A neutral C vacancy (site 3 of 3) in Ta2Nb2C3 in R3m (28-atom cell, from the pure elements) was studied in MACE-MPA-0 (machine-learned potential), where its ΔEf equals 0.47 eV.

Experimentally, AgAl (R-3m) has a volume of 17.18 Å³/atom (diffraction). Within GGA-PBE, AgAl in P-6m2 is found to have a volume per atom of 16.9 Å³/atom.

HfZrTiSiO8 in P2 was studied in GGA-PBEsol, where its Voigt–Reuss–Hill shear modulus equals 62.82 GPa, its VRH Young's modulus equals 170.3 GPa, its highest Γ-point phonon frequency of the simulation cell equals 852.0 1/cm, its νH equals 0.356, its longitudinal wave velocity of the polycrystalline aggregate equals 7.129 km/s and its isotropic aggregate VS equals 3.375 km/s.

FeCo2Ni3 (110) in P4mm (d_slab = 6.9 Å) was studied in GGA-PBEsol, where its DOS within ~0.2 eV of EF equals 1.238 states/eV per atom, its spin polarization near EF equals -71.57 % and its highest spin moment of any atom equals 2.907 Bohr magnetons.

CaMnSi (100) in P4/nmm (d_slab = 9.8 Å) was studied in DFT-LDA, where its magnetic moment per atom equals 0.80 μB/atom.

Within SCAN, the neutral Ta self-interstitial (Ta_i) in Ba2LaTaO6 in C2/m (30 atoms/cell) (remark: doubtful) is found to have a total spin magnetic moment of the cell of 3 Bohr magnetons and a highest spin moment of any atom of 1.430 Bohr magnetons.

A neutral W-site vacancy (V_W) in W2MoN3 in P-6m2 (24-atom cell, μi = μi(pure element)) was studied in PET-OMat-S (machine-learned potential), where its ΔEf equals -1.38 eV.

Within GGA-PBEsol, C-site P (P_C) (site 1 of 2) in HfTa2C3 in C2/m (1 out of 15) (remark: doubtful: it includes the strain energy of another functional's geometry) is found to have an energy of substitution of 1.68 eV.